Relaxed structures from a DFT study of interstitial H in NbO2 (I41/a)

They can include metastable forms and reference structures, such as a clean host or a free molecule. Learned potentials proposed many of the starting structures, and made any amorphous part.

A periodic cell (HNb32O64, charge +1), relaxed in r2SCAN with forces of up to 0.20 eV/Å left:
97
Lattice="-6.8629 -6.8629 -2.9952 -6.8629 6.8629 -2.9952 0 0 -11.981" pbc="T T T"
O -11.992 0.153 -16.456
O -10.648 -1.749 -14.961
O -10.128 1.725 -14.913
O -7.041 1.723 -14.939
O -6.703 5.119 -14.903
Nb -8.715 -1.729 -14.808
Nb -5.142 -1.598 -13.661
Nb -8.568 1.92 -13.624
Nb -5.145 4.968 -13.619
O -8.726 -0.153 -13.464
O -11.739 0.298 -13.461
H -10.754 0.278 -13.541
O -5.118 0.339 -13.502
O -5.168 -3.603 -13.436
O -8.547 -3.258 -13.383
O -5.162 3.031 -13.437
O -8.596 3.829 -13.448
Nb -5.303 -5.154 -12.184
Nb -1.858 -1.696 -12.157
Nb -8.422 -1.677 -12.132
O -10.491 -1.707 -11.96
O -6.496 -1.664 -11.97
O -3.787 -1.727 -11.97
O -7.239 1.653 -12.012
O -3.261 1.705 -11.996
O -9.959 1.764 -11.987
O -6.493 5.214 -11.971
O -7.215 -5.216 -11.929
Nb -5.308 1.614 -11.858
Nb -8.444 5.185 -11.816
Nb -11.887 1.797 -11.748
Nb -1.697 1.595 -10.654
O -5.161 3.184 -10.636
O -5.158 -3.824 -10.519
O -8.598 -3.044 -10.529
O -8.596 -0.33 -10.49
O -1.717 -0.329 -10.472
O -5.138 0.147 -10.481
O -11.997 0.189 -10.481
O -8.538 3.614 -10.547
Nb -8.59 -4.971 -10.329
Nb -5.146 -1.904 -10.333
Nb -8.601 1.599 -10.303
Nb -5.195 5.064 -10.292
O -7.006 -5.188 -9.09
O -6.703 -1.735 -9.05
Nb -5.013 1.697 -9.136
O -10.644 -1.719 -8.998
O -3.609 -1.719 -9.031
O -3.095 1.74 -8.982
O -10.129 1.726 -8.93
O -7.034 1.758 -8.938
O -6.704 5.207 -8.915
Nb -8.72 -1.71 -8.813
Nb -5.159 -1.59 -7.668
Nb -8.584 1.887 -7.64
Nb -5.144 4.98 -7.622
O -8.591 -0.158 -7.46
O -1.757 -0.153 -7.518
O -12.004 0.324 -7.497
O -5.141 0.347 -7.493
O -5.151 3.047 -7.453
O -8.589 3.819 -7.469
O -8.544 -3.255 -7.412
O -5.166 -3.573 -7.329
Nb -12.02 -1.608 -7.302
Nb -1.875 -1.7 -6.153
Nb -5.313 -5.179 -6.119
Nb -8.433 -1.688 -6.146
O -7.241 -5.164 -5.96
O -6.503 -1.663 -5.968
O -3.792 -1.69 -5.978
O -9.947 1.728 -6.009
O -7.239 1.695 -5.997
O -3.254 1.717 -6.016
O -6.499 5.183 -6.01
O -10.474 -1.727 -5.939
Nb -11.875 1.698 -5.836
Nb -5.31 1.686 -5.836
Nb -8.429 5.173 -5.835
Nb -1.696 1.595 -4.67
O -5.17 3.262 -4.598
O -8.579 3.61 -4.563
O -5.143 -3.804 -4.508
O -8.591 -3.051 -4.522
O -8.608 -0.337 -4.485
O -1.733 -0.326 -4.478
O -5.141 0.177 -4.502
Nb -8.597 -4.979 -4.336
Nb -5.15 -1.878 -4.349
Nb -8.599 1.594 -4.322
Nb -5.005 1.737 -3.176
O -7.031 -5.128 -3.081
O -6.698 -1.707 -3.055
O -3.612 -1.713 -3.05
O -3.085 1.741 -3.002
O -1.739 -0.154 -1.54

A periodic cell (HNb32O64, charge -1), relaxed in r2SCAN with forces of up to 0.17 eV/Å left:
97
Lattice="-6.8629 -6.8629 -2.9952 -6.8629 6.8629 -2.9952 0 0 -11.981" pbc="T T T"
O -12.089 0.373 -16.602
O -10.689 -1.261 -15.181
Nb -12.155 1.355 -14.971
O -10.095 1.672 -14.97
O -7.032 -5.039 -14.944
O -6.677 5.206 -14.889
Nb -8.834 -1.872 -14.794
O -7.032 1.729 -14.843
H -10.212 -2.901 -13.913
Nb -5.113 4.98 -13.673
Nb -8.588 -5.123 -13.612
Nb -5.139 -1.893 -13.64
O -5.137 0.224 -13.564
Nb -8.599 1.863 -13.612
O -8.553 -0.256 -13.525
O -5.113 3.074 -13.464
O -8.59 3.808 -13.469
O -11.998 0.215 -13.403
O -5.172 -3.833 -13.183
O -8.212 -3.223 -13.183
Nb -1.817 -1.657 -12.136
Nb -8.408 -1.624 -12.055
Nb -5.318 1.357 -11.974
O -7.255 1.598 -12.022
O -3.308 1.641 -11.964
O -9.967 1.664 -12.031
O -6.443 5.212 -12.008
O -7.21 -5.285 -11.88
O -3.77 -1.678 -11.932
O -6.429 -1.542 -11.904
Nb -8.386 5.245 -11.892
O -10.364 -1.602 -11.841
Nb -11.908 1.676 -11.827
O -5.331 2.971 -10.773
O -8.585 3.646 -10.734
O -5.151 -3.828 -10.49
O -8.54 -0.253 -10.45
O -1.717 -0.265 -10.457
O -12.114 0.116 -10.546
O -8.557 -3.068 -10.45
O -5.139 0.318 -10.377
Nb -4.938 4.925 -10.406
Nb -8.601 -4.997 -10.292
Nb -5.123 -1.918 -10.324
Nb -8.64 1.702 -10.312
O -6.684 -1.675 -9.089
O -6.66 4.904 -9.146
Nb -8.675 5.039 -9.099
O -7.072 -5.162 -9.037
O -10.656 -1.676 -9.035
O -3.621 -1.66 -8.969
O -7.061 1.797 -8.977
O -3.111 1.798 -8.971
Nb -5.04 2.003 -9.016
O -10.194 1.692 -8.936
Nb -8.694 -1.645 -8.81
Nb -5.139 4.974 -7.754
Nb -8.614 1.886 -7.67
Nb -5.171 -1.533 -7.609
O -5.236 -3.61 -7.523
O -8.566 -3.242 -7.534
O -5.175 0.403 -7.535
Nb -12.043 -1.511 -7.432
O -1.742 -0.232 -7.445
O -8.617 -0.114 -7.428
O -12.041 0.423 -7.411
O -8.581 3.817 -7.389
O -5.129 3.048 -7.307
Nb -5.327 -5.183 -6.241
Nb -8.43 -1.695 -6.166
O -6.492 5.172 -6.076
O -3.772 -1.806 -6.043
O -10.493 -1.665 -6.024
O -7.235 1.704 -6.035
O -3.269 1.671 -5.996
O -7.266 -5.133 -5.93
O -6.506 -1.703 -5.931
O -9.961 1.802 -5.915
Nb -5.313 1.69 -5.753
Nb -8.444 5.184 -5.782
O -5.174 -3.809 -4.691
O -8.713 -3.029 -4.562
O -1.653 -0.373 -4.599
Nb -1.734 1.574 -4.569
O -8.536 -0.355 -4.48
O -5.127 0.121 -4.46
O -5.18 3.278 -4.459
O -8.508 3.625 -4.482
Nb -8.609 -4.964 -4.261
Nb -5.17 -1.886 -4.25
Nb -8.53 1.557 -4.332
Nb -5.033 1.694 -3.164
Nb -5.017 -4.827 -2.984
O -6.764 -1.823 -2.972
O -3.554 -1.685 -3.016
O -3.081 1.715 -2.95
O -1.686 -0.11 -1.491

A periodic cell (HNb32O64, atomic moments summing to 0.9 μB), relaxed in r2SCAN with forces of up to 0.13 eV/Å left:
97
Lattice="-6.8629 -6.8629 -2.9952 -6.8629 6.8629 -2.9952 0 0 -11.981" pbc="T T T"
O -12.077 0.354 -16.585
O -10.697 -1.37 -15.172
Nb -12.161 1.362 -14.968
O -10.099 1.669 -14.961
O -7.033 -5.05 -14.943
O -7.033 1.719 -14.852
Nb -8.813 -1.89 -14.777
H -10.215 -2.883 -13.762
Nb -5.143 -1.9 -13.658
Nb -5.136 4.967 -13.7
Nb -8.586 -5.113 -13.61
O -5.132 0.217 -13.59
Nb -8.596 1.876 -13.613
O -8.567 -0.276 -13.517
O -5.134 3.06 -13.463
O -8.579 3.811 -13.481
O -11.996 0.214 -13.412
O -5.18 -3.836 -13.186
O -8.207 -3.209 -13.155
Nb -1.848 -1.657 -12.148
Nb -8.405 -1.604 -12.021
Nb -5.322 1.338 -12.014
O -7.258 1.573 -12.028
O -9.96 1.673 -12.024
O -3.312 1.652 -11.957
O -6.442 5.199 -12.01
O -7.215 -5.279 -11.873
O -3.788 -1.679 -11.944
O -10.425 -1.515 -11.864
O -6.441 -1.515 -11.919
Nb -8.394 5.264 -11.899
Nb -11.895 1.676 -11.829
O -5.36 2.963 -10.783
O -8.549 3.654 -10.74
O -5.162 -3.82 -10.494
O -8.596 -3.048 -10.459
O -1.708 -0.262 -10.476
O -12.131 0.126 -10.533
Nb -4.935 4.916 -10.46
O -8.548 -0.262 -10.429
O -5.145 0.335 -10.393
Nb -8.603 -4.986 -10.286
Nb -5.133 -1.917 -10.324
Nb -8.626 1.713 -10.31
O -6.692 -1.693 -9.066
Nb -8.668 5.042 -9.112
O -6.609 4.966 -9.109
O -7.071 -5.129 -9.031
O -10.661 -1.689 -9.042
O -3.612 -1.672 -8.989
O -7.055 1.788 -8.964
O -3.11 1.786 -8.971
Nb -5.033 2.017 -9.03
O -10.183 1.69 -8.949
Nb -8.702 -1.649 -8.787
Nb -8.618 1.886 -7.668
Nb -5.128 4.979 -7.709
Nb -5.156 -1.533 -7.625
O -5.159 0.4 -7.553
O -5.216 -3.613 -7.512
O -8.574 -3.232 -7.496
Nb -12.034 -1.516 -7.416
O -1.73 -0.223 -7.448
O -8.631 -0.118 -7.421
O -12.032 0.42 -7.423
O -8.573 3.82 -7.399
O -5.122 3.048 -7.311
Nb -5.33 -5.181 -6.236
Nb -8.427 -1.685 -6.145
O -6.481 5.154 -6.071
O -3.748 -1.791 -6.043
O -10.499 -1.66 -6.012
O -7.238 1.692 -6.034
O -3.263 1.669 -5.996
O -7.266 -5.128 -5.931
O -6.503 -1.69 -5.944
O -9.964 1.799 -5.912
Nb -5.317 1.675 -5.769
Nb -8.443 5.185 -5.792
O -5.156 -3.811 -4.695
O -8.707 -3.031 -4.561
O -1.643 -0.373 -4.594
Nb -1.736 1.574 -4.576
O -5.118 0.124 -4.465
O -5.162 3.266 -4.5
O -8.51 3.625 -4.482
O -8.55 -0.367 -4.429
Nb -8.613 -4.964 -4.266
Nb -5.161 -1.883 -4.261
Nb -8.541 1.55 -4.335
Nb -5.028 1.702 -3.179
Nb -5.017 -4.832 -2.986
O -6.765 -1.838 -2.985
O -3.554 -1.699 -3.019
O -3.081 1.717 -2.952
O -6.686 5.196 -2.951
O -1.687 -0.114 -1.495

A periodic cell (HNb32O64, charge +1), relaxed in r2SCAN with forces of up to 0.35 eV/Å left:
97
Lattice="-6.8629 -6.8629 -2.9952 -6.8629 6.8629 -2.9952 0 0 -11.981" pbc="T T T"
O -12.042 0.166 -16.395
O -7.053 -5.107 -15.019
O -10.637 -1.692 -14.965
O -7.031 1.769 -14.974
O -10.162 1.701 -14.925
O -6.7 5.088 -14.891
Nb -8.707 -1.706 -14.792
Nb -8.59 1.871 -13.676
Nb -5.119 -1.577 -13.645
Nb -5.126 5.005 -13.631
O -5.153 0.363 -13.476
O -5.176 -3.596 -13.402
O -8.603 -3.257 -13.412
O -8.59 -0.165 -13.407
O -12.083 0.344 -13.449
O -5.106 3.057 -13.435
O -8.648 3.778 -13.427
Nb -12.034 -1.577 -13.313
Nb -5.347 -5.147 -12.108
Nb -8.388 -1.715 -12.12
Nb -1.844 -1.711 -12.144
O -6.477 -1.696 -11.96
O -3.775 -1.721 -11.961
O -10.462 -1.628 -11.974
H -10.077 0.516 -12.021
O -7.265 1.715 -12.011
O -6.496 5.12 -12.007
O -7.292 -5.13 -11.905
O -10.046 1.492 -11.936
O -3.288 1.677 -11.921
Nb -5.344 1.713 -11.821
Nb -8.424 5.155 -11.813
Nb -1.703 1.564 -10.616
O -8.655 3.568 -10.595
O -5.156 -3.788 -10.472
O -8.614 -3.052 -10.459
O -1.702 -0.356 -10.451
O -8.573 -0.323 -10.513
O -12.038 0.139 -10.475
O -5.149 0.175 -10.53
O -5.127 3.254 -10.523
Nb -5.122 -1.857 -10.311
Nb -8.534 1.607 -10.262
O -7.259 -5.113 -9.217
Nb -5.12 1.707 -9.157
O -10.627 -1.664 -8.98
O -3.592 -1.67 -9.03
O -6.681 -1.647 -9.031
O -10.12 1.696 -8.972
O -3.113 1.693 -9.015
O -6.69 5.006 -8.902
Nb -5.36 -5.113 -8.785
Nb -8.707 -1.653 -8.805
O -7.034 1.749 -8.801
Nb -5.122 -1.574 -7.647
Nb -8.639 1.866 -7.593
Nb -5.117 5 -7.632
O -8.5 -3.241 -7.546
O -1.722 -0.182 -7.459
O -12.022 0.337 -7.489
Nb -8.293 -5.272 -7.435
O -5.128 -3.553 -7.419
O -8.565 -0.153 -7.366
O -5.047 0.375 -7.444
Nb -1.984 1.877 -7.417
O -4.981 3.043 -7.448
O -8.617 3.792 -7.417
Nb -12.018 -1.581 -7.308
Nb -5.293 -5.156 -6.167
Nb -1.844 -1.752 -6.141
Nb -8.42 -1.719 -6.128
O -10.455 -1.726 -5.955
O -6.488 -1.685 -5.958
O -9.984 1.722 -5.976
O -7.21 1.742 -5.951
O -6.49 5.141 -6.012
O -3.766 -1.709 -5.949
O -3.103 1.698 -5.865
O -7.24 -5.144 -5.754
Nb -11.913 1.708 -5.802
Nb -5.298 1.71 -5.834
Nb -8.422 5.17 -5.814
O -1.618 -0.316 -4.562
O -5.097 3.266 -4.573
O -5.124 -3.791 -4.498
O -8.608 -3.051 -4.493
O -8.58 -0.349 -4.506
O -5.119 0.199 -4.506
O -8.605 3.614 -4.55
Nb -5.133 -1.874 -4.336
Nb -8.612 1.579 -4.311
Nb -8.638 -4.98 -4.245
O -3.588 -1.65 -3.055
Nb -4.967 1.737 -3.141
O -6.685 -1.702 -3.037
O -3.022 1.746 -3.032
O -1.742 -0.153 -1.516

A periodic cell (HNb32O64, charge -1), relaxed in r2SCAN with forces of up to 0.13 eV/Å left:
97
Lattice="-6.8629 -6.8629 -2.9952 -6.8629 6.8629 -2.9952 0 0 -11.981" pbc="T T T"
O -12.007 0.147 -16.37
O -7.029 -5.275 -15.007
O -10.569 -1.737 -14.968
O -7.085 1.791 -14.981
Nb -8.531 -1.713 -14.852
O -10.153 1.78 -14.9
Nb -8.614 1.878 -13.596
Nb -5.103 5.009 -13.626
O -5.292 -3.619 -13.461
O -8.596 -3.339 -13.516
Nb -5.509 -1.592 -13.49
O -8.597 -0.119 -13.463
O -12.02 0.337 -13.49
O -5.257 0.34 -13.519
Nb -11.977 -1.591 -13.356
O -5.194 3.068 -13.447
O -8.605 3.872 -13.437
Nb -8.449 -1.76 -12.258
Nb -5.32 -5.155 -12.13
O -10.464 -1.761 -12.009
O -3.832 -1.644 -12.007
O -3.365 1.672 -12.033
O -7.275 1.759 -11.966
O -6.506 5.105 -12.01
O -7.267 -5.183 -11.941
Nb -1.905 -1.418 -11.921
O -9.986 1.778 -11.941
O -6.523 -1.772 -11.802
Nb -11.935 1.685 -11.793
Nb -5.33 1.707 -11.797
Nb -8.408 5.072 -11.677
O -8.595 -0.376 -10.697
Nb -1.768 1.534 -10.659
O -5.132 -3.798 -10.496
O -8.625 -3.037 -10.462
O -5.184 0.149 -10.528
O -5.175 3.238 -10.499
Nb -8.616 -4.944 -10.351
O -12.059 0.135 -10.386
O -8.522 3.646 -10.356
Nb -5.111 -1.887 -10.277
Nb -8.613 1.558 -10.257
O -1.746 -0.419 -10.205
O -7.046 -5.072 -9.142
Nb -5.044 1.69 -9.134
O -3.585 -1.759 -8.952
O -10.609 -1.681 -9.001
O -6.718 -1.686 -9.039
Nb -8.716 -1.373 -8.955
O -6.686 5.087 -9.016
O -7.005 1.647 -8.891
O -10.198 1.738 -8.928
O -3.1 1.656 -8.932
Nb -5.177 -1.584 -7.686
Nb -8.61 1.54 -7.66
Nb -5.138 5.016 -7.677
Nb -8.484 -4.979 -7.585
O -5.265 -3.609 -7.481
O -12.01 0.329 -7.529
O -8.626 3.585 -7.487
O -8.495 -3.006 -7.441
O -1.687 -0.289 -7.423
O -5.09 0.343 -7.408
O -5.103 3.069 -7.438
Nb -12.006 -1.594 -7.296
O -8.546 -0.41 -7.223
O -3.795 -1.931 -6.217
Nb -8.478 5.112 -6.152
Nb -5.318 -5.13 -6.141
O -10.431 -1.754 -6.009
O -6.466 -1.717 -5.961
O -9.966 1.686 -6.008
O -7.228 1.71 -5.95
O -6.576 5.066 -5.984
O -3.184 1.703 -5.916
O -7.249 -5.071 -5.847
Nb -1.825 -1.683 -5.793
Nb -11.918 1.686 -5.819
Nb -5.301 1.712 -5.838
Nb -8.383 -1.778 -5.67
O -5.125 3.261 -4.569
Nb -4.797 -1.848 -4.492
H -3.032 -1.205 -4.454
O -5.098 0.18 -4.484
O -5.133 -3.768 -4.442
O -8.604 -3.243 -4.384
O -8.594 -0.225 -4.447
O -1.367 -0.093 -4.45
O -8.612 3.812 -4.436
Nb -8.649 1.869 -4.341
O -6.475 -1.687 -3.253
Nb -5.028 1.745 -3.13
O -3.088 1.752 -3.029
O -6.712 5.22 -2.988
O -3.868 -1.88 -2.764
O -1.863 -0.393 -1.685
Nb -1.765 1.555 -1.269

A periodic cell (HNb64O128, charge +1), relaxed in r2SCAN with forces of up to 0.15 eV/Å left:
193
Lattice="6.8629 6.8629 8.9857 -6.8629 6.8629 8.9857 0 -13.7257 5.9905" pbc="T T T"
Nb 1.562 1.697 2.84
O -0.33 -5.137 2.982
O 0.374 -1.751 2.967
O -0.374 1.695 3.011
O -1.708 -0.186 4.473
O 1.714 0.331 4.487
O 1.736 3.047 4.475
Nb -1.742 1.88 4.604
Nb 1.722 -1.592 4.66
Nb 1.914 -5.144 5.827
Nb -1.847 -1.745 5.815
O -0.169 -11.99 5.928
O 0.189 -8.579 5.923
O -3.252 1.712 5.949
O -0.17 1.737 5.862
O 0.173 -1.785 6.044
O 3.753 1.718 5.998
O -0.122 -5.108 6.064
Nb 1.822 1.702 6.182
Nb 1.735 -8.449 7.316
Nb -1.721 -4.986 7.333
Nb 1.735 -1.88 7.326
Nb -1.689 1.581 7.258
Nb 1.715 5.264 7.314
O -1.683 -10.119 7.543
O -1.706 -7.024 7.53
O 1.748 -6.513 7.491
O 1.78 -3.816 7.526
O -1.739 -3.057 7.517
O -1.696 -0.342 7.47
O 1.69 0.16 7.55
O -1.719 3.598 7.537
O 1.681 3.246 7.57
Nb -5.151 5.284 7.655
Nb -1.548 -8.56 8.827
Nb -5.114 1.704 8.782
Nb 5.019 5.134 8.822
Nb -1.556 5.16 8.818
O -3.592 -1.686 8.924
O 0.373 -1.721 8.946
O -3.112 1.684 8.903
Nb 1.496 1.696 8.861
O 0.383 -8.565 8.999
O -3.092 -5.156 8.972
O -0.387 -5.166 8.968
O 3.577 -5.181 9.046
O 3.093 -1.694 8.988
O -0.443 1.718 9.02
O 3.562 1.68 9.012
O -3.602 5.132 9.015
O 0.367 5.144 9.012
O 3.092 5.127 8.991
Nb 1.536 -5.172 9.148
Nb -1.554 -1.689 9.134
Nb -5.118 -1.586 10.302
Nb 5.101 1.86 10.312
Nb -5.124 4.985 10.33
O 1.704 -3.612 10.426
O -1.714 -3.263 10.382
O -1.72 6.534 10.445
O 1.713 7.039 10.427
O -1.734 -9.916 10.457
O -1.713 -7.199 10.474
O 1.702 -6.708 10.453
O 5.158 -3.253 10.536
O -1.732 -0.17 10.487
O 1.64 0.337 10.505
O -5.07 0.359 10.492
Nb -1.989 1.89 10.508
O -5.016 3.031 10.496
O 1.722 3.057 10.493
O -1.75 3.8 10.49
O 5.066 3.767 10.542
O 5.183 6.511 10.481
O -5.154 7.02 10.518
Nb 1.734 -8.752 10.638
Nb 1.699 -1.598 10.644
O 5.145 -0.163 10.569
Nb 1.733 4.998 10.633
Nb -1.728 -5.269 10.661
O -0.41 1.743 11.741
Nb -5.294 -5.154 11.808
Nb 1.829 -5.162 11.809
Nb -1.831 -1.735 11.801
Nb 5.345 -1.722 11.846
Nb 1.831 8.582 11.79
O 0.171 -8.608 11.914
O 3.266 -8.583 11.949
O 0.179 5.179 11.909
O 3.266 5.205 11.92
O -3.779 -8.572 11.976
O -3.272 -5.157 12.033
O 3.764 -5.157 12.026
O -3.761 -1.728 11.989
O 3.272 -1.621 11.974
H 3.634 0.493 11.952
O 3.666 1.471 12.021
O -3.77 5.175 11.968
O -3.27 8.569 12.022
O -0.178 8.597 12.042
O 3.77 8.568 11.968
Nb -1.846 -8.573 12.146
O -0.177 -5.125 12.051
O 0.177 -1.787 12.055
Nb -5.282 1.7 12.127
O -3.108 1.705 12.065
Nb -1.841 5.203 12.147
Nb 5.302 5.154 12.132
Nb 1.491 1.733 12.176
Nb -1.735 -4.975 13.329
Nb 1.749 -1.873 13.318
Nb 1.731 5.291 13.3
Nb -1.738 8.728 13.323
O -1.648 -0.312 13.416
O -5.104 0.182 13.443
O -5.1 3.25 13.402
O -1.659 3.614 13.414
O 5.076 3.574 13.362
O -1.721 -7.031 13.51
O 5.152 -7.043 13.456
O -5.16 -6.525 13.467
O 1.704 -6.535 13.488
O -5.129 -3.801 13.456
O 1.756 -3.812 13.496
O -1.744 -3.052 13.521
O 5.116 -3.056 13.453
O 5.17 -0.338 13.464
O 1.706 0.13 13.482
Nb -1.433 1.592 13.519
O 1.727 3.305 13.509
O 1.711 7.229 13.474
O 1.735 9.926 13.484
Nb -5.113 -1.876 13.633
O -1.718 6.701 13.563
Nb 5.13 -4.996 13.653
Nb 5.204 1.598 13.699
Nb 1.571 1.705 14.765
Nb -1.554 5.136 14.822
O -3.582 -1.672 14.925
O 0.377 -1.7 14.942
O -0.383 -5.156 14.955
O 3.601 -5.168 14.96
O -3.094 -5.149 14.966
O 3.104 -1.713 14.969
O -3.009 1.735 14.96
O 3.611 1.704 14.969
O -3.591 5.137 15.009
O 0.373 5.157 14.993
O 3.092 5.163 14.987
O -0.385 8.577 14.969
Nb -5.018 -5.152 15.148
Nb 1.545 -5.155 15.112
Nb -1.548 -1.683 15.137
Nb 5.029 -1.703 15.148
Nb 1.541 8.571 15.096
O -0.374 1.721 15.201
Nb 5.151 -5.283 16.304
O 1.699 -3.598 16.394
O -1.705 -3.248 16.402
O 1.702 0.345 16.446
O 1.725 3.064 16.434
O 1.718 7.04 16.404
O 1.721 10.112 16.403
O -1.697 10.45 16.414
O -5.152 -3.604 16.535
O -1.733 -0.154 16.459
O -1.737 3.806 16.48
O -1.708 6.513 16.452
Nb -1.725 -5.269 16.644
Nb 1.722 -1.577 16.64
Nb 1.729 4.984 16.622
Nb -1.756 8.436 16.634
Nb -1.752 1.879 16.753
Nb -1.839 -1.714 17.803
O 0.179 5.174 17.919
O -3.769 -1.722 17.984
O 0.176 -1.735 18.034
O 3.269 -1.711 18.001
O -0.184 1.736 17.99
O 0.172 11.91 18.049
Nb 1.85 1.716 18.111
O -0.195 8.589 18.055
Nb -1.842 5.168 18.151
Nb 1.736 -1.864 19.307
Nb -1.728 1.561 19.382
O -1.731 -3.067 19.494
O -1.706 -0.367 19.486
O 1.717 0.176 19.495
O 1.717 3.267 19.521
O 0.378 -1.709 20.942
O -0.364 1.713 21.025
O 0.403 5.184 20.977
Nb -1.554 -1.72 21.132

A periodic cell (HNb64O128, charge -1), relaxed in r2SCAN with forces of up to 0.13 eV/Å left:
193
Lattice="6.8629 6.8629 8.9857 -6.8629 6.8629 8.9857 0 -13.7257 5.9905" pbc="T T T"
Nb 1.551 1.686 2.742
O -0.369 -5.168 2.956
O 0.383 -1.663 2.953
O -0.363 1.689 3.012
O 1.708 3.097 4.282
O -1.647 -3.256 4.45
O -1.721 -0.153 4.431
O 1.701 0.44 4.515
Nb -1.723 1.882 4.643
Nb 1.691 -1.477 4.651
Nb 1.832 -5.097 5.788
Nb -1.851 -1.692 5.807
O -0.172 -11.996 5.933
O 0.211 -8.608 5.939
O -3.27 1.711 5.927
O -0.182 1.815 5.981
O 3.742 1.777 6.016
Nb 1.835 2.124 6
O -0.166 -5.107 6.091
O 0.17 -1.641 6.081
Nb 1.757 -8.473 7.318
Nb -1.743 -4.976 7.336
Nb 1.735 -1.818 7.34
O 1.623 0.447 7.335
Nb -1.733 1.607 7.315
Nb 1.732 5.096 7.317
O -1.742 -7.037 7.492
O 1.726 -6.509 7.45
O 1.756 -3.73 7.519
O -1.701 -3.042 7.501
O -1.733 -0.324 7.495
O -1.655 -10.126 7.57
O -1.739 3.62 7.554
Nb -5.144 5.257 7.63
O 1.7 3.075 7.743
Nb -1.534 -8.551 8.833
O 3.012 -1.117 8.831
Nb -5.016 1.683 8.82
Nb -1.557 5.171 8.83
Nb 5.024 5.155 8.806
O -0.392 -5.232 8.94
O -3.111 -5.138 8.944
O 0.393 -8.495 9.005
O 3.588 -5.179 8.998
O -3.598 -1.699 8.956
O 0.421 -1.584 8.984
Nb 1.577 1.368 9.005
O -3.083 1.711 9.009
O -0.349 1.704 8.982
O 3.609 1.704 8.973
O -3.602 5.142 9.008
O 0.372 5.136 9.019
O 3.097 5.103 9.009
Nb 1.537 -5.299 9.096
Nb -1.537 -1.681 9.121
H 3.495 -2.801 10.036
O 1.54 -3.765 10.274
Nb -5.146 -1.582 10.314
Nb 5.131 1.852 10.329
Nb -5.131 4.973 10.311
O -1.724 -9.913 10.446
O -1.685 -3.254 10.36
O -5.105 7.013 10.445
O -1.767 -7.197 10.459
O -1.683 -0.171 10.459
O 5.203 -0.21 10.474
O -5.139 0.352 10.5
O 1.734 2.944 10.46
O -5.115 3.053 10.496
O -1.743 3.809 10.464
O 5.154 3.782 10.493
O -1.717 6.525 10.479
O 5.144 6.521 10.496
O 1.738 6.936 10.524
O 1.71 -6.604 10.555
Nb -1.777 -5.26 10.641
Nb 1.926 -1.84 10.595
O 1.686 0.28 10.619
Nb -1.711 1.882 10.637
Nb 1.728 4.881 10.633
Nb 1.735 -8.682 10.706
Nb -5.302 -5.177 11.802
Nb -1.78 -1.728 11.808
Nb 5.326 -1.704 11.834
Nb 1.846 8.517 11.848
O 0.128 -8.58 11.934
O 3.328 -8.535 11.937
O -0.189 -5.13 11.911
O 3.772 -5.047 11.873
O 0.24 -1.863 11.94
O -3.253 1.708 11.934
O -0.17 1.763 11.95
O 0.17 5.074 11.925
O 3.271 5.08 11.936
O -3.786 -8.608 11.964
Nb 1.847 -5.028 11.994
O -3.726 -1.737 11.977
O -6.45 -1.615 12.024
O 3.786 1.678 11.985
O -3.788 5.176 11.982
O -3.277 8.57 12.009
O -0.188 8.585 12.044
O 3.775 8.589 11.983
Nb -1.842 -8.558 12.146
O -3.274 -5.144 12.053
O 3.356 -1.553 12.145
Nb -5.3 1.73 12.137
Nb 5.305 5.159 12.13
Nb 1.849 1.695 12.214
Nb -1.855 5.163 12.152
Nb -1.704 -4.988 13.302
Nb 1.755 -1.896 13.28
Nb -1.729 1.59 13.313
Nb 1.726 5.224 13.304
Nb -1.746 8.752 13.32
O 5.104 -7.014 13.438
O 1.727 -6.558 13.436
O -5.144 -3.791 13.436
O 5.16 -3.063 13.444
O -5.177 3.316 13.427
O -1.728 -7.018 13.529
O -5.139 -6.538 13.465
O -1.699 -3.063 13.514
O -1.647 -0.343 13.46
O 5.256 -0.335 13.527
O 1.662 0.143 13.527
O -5.11 0.202 13.462
O -1.737 3.619 13.538
O -1.73 6.708 13.518
O 1.701 7.157 13.503
O 1.722 9.897 13.5
Nb 5.14 -4.997 13.645
O 1.717 -3.855 13.644
Nb -5.111 -1.859 13.611
Nb 5.174 1.581 13.643
O 1.71 3.231 13.613
Nb -1.56 5.175 14.823
O -3.574 -1.679 14.91
O 0.38 -1.736 14.916
Nb 1.54 1.665 14.88
O -0.375 8.563 14.934
O -0.367 -5.188 14.962
O 3.592 -5.17 14.952
O -3.067 -5.123 14.956
O 3.11 -1.776 14.95
O -3.098 1.728 14.98
O -0.394 1.747 15.005
O 3.61 1.7 14.98
O 0.358 5.13 14.995
O 3.094 5.14 14.997
O -3.629 5.227 14.982
Nb -4.992 -5.158 15.076
Nb -1.54 -1.699 15.142
Nb 1.557 8.547 15.141
Nb 1.557 -5.272 15.189
Nb 5.037 -1.73 15.151
Nb 5.14 -5.274 16.299
O 1.695 -3.677 16.432
O -1.716 -3.25 16.427
O -1.722 -0.143 16.423
O -1.85 3.836 16.446
O 1.704 7.007 16.431
O 1.699 10.099 16.43
O -1.672 10.476 16.417
O -5.143 -3.604 16.477
O 1.735 0.291 16.465
O 1.745 3.052 16.452
O -1.682 6.519 16.468
Nb -1.724 -5.265 16.643
Nb 1.723 -1.651 16.614
Nb -1.76 1.883 16.637
Nb -1.704 8.439 16.633
Nb 1.696 4.982 16.663
Nb -1.835 -1.677 17.806
O -0.16 1.722 17.825
O 0.186 -1.763 18.014
O -3.767 -1.672 18.001
O 3.266 -1.749 17.97
O 0.129 5.121 17.972
O -0.172 8.607 18.038
O 0.178 12.001 18.028
Nb 1.816 1.702 18.151
Nb -1.984 5.081 18.152
Nb 1.741 -1.898 19.293
Nb -1.663 1.646 19.3
O -1.727 -3.049 19.478
O -1.629 -0.307 19.452
O 1.742 0.14 19.489
O 1.706 3.258 19.525
O -1.34 3.588 19.619
O 0.397 -1.72 20.927
O -0.349 1.628 21.045
Nb -1.551 -1.681 21.117
